YCeN₂ (space group #141) by r2SCAN → cell volume per atom 15.5 Å3/atom
AuLiK₄ (space group #129), spin polarization neglected by r2SCAN → cell volume per atom 54.4 Å3/atom
BiCl₂F (space group #8) by vdW-DF-cx → cell volume per atom 24.9 Å3/atom
Sn₂Lu (space group #63) by r2SCAN → cell volume per atom 25.0 Å3/atom
MgTl3 (space group Pm-3m) by r2SCAN → cell volume per atom 27.2 Å3/atom
BiAgRa₂ (space group #225) by r2SCAN → cell volume per atom 40.4 Å3/atom
Al₃Ga₂Au (space group #129), spin polarization neglected by r2SCAN → cell volume per atom 17.8 Å3/atom
VErO₄ (space group #141) by r2SCAN → cell volume per atom 12.9 Å3/atom; vs experimental value: volume = 13.17 Å³/atom (diffraction)